Simulation summary

Calculations on NbN (Fm-3m) with rev-vdW-DF2 yield an E_f of -1.2 eV/atom. Experimentally, NbN (ε, hexagonal, P63/mmc) has a formation enthalpy of -234 kJ/mol.
Calculations on monoclinic hafnium(IV) oxide (P21/c) with revTPSS yield an E_f of -3.5 eV/atom. Experiment gives it a formation enthalpy of -1145 kJ/mol (298 K, Barin thermochemical tables).
Calculations on cubic rubidium tetrahydridoborate (F-43m) with r2SCAN+D4 yield an E_f of -0.5 eV/atom. In experiments on RbBH4 (Fm-3m), the formation enthalpy is -246 kJ/mol (298 K).
With HSE06+D3, we obtain for delafossite copper(I) gallium oxide an E_f of -1.4 eV/atom.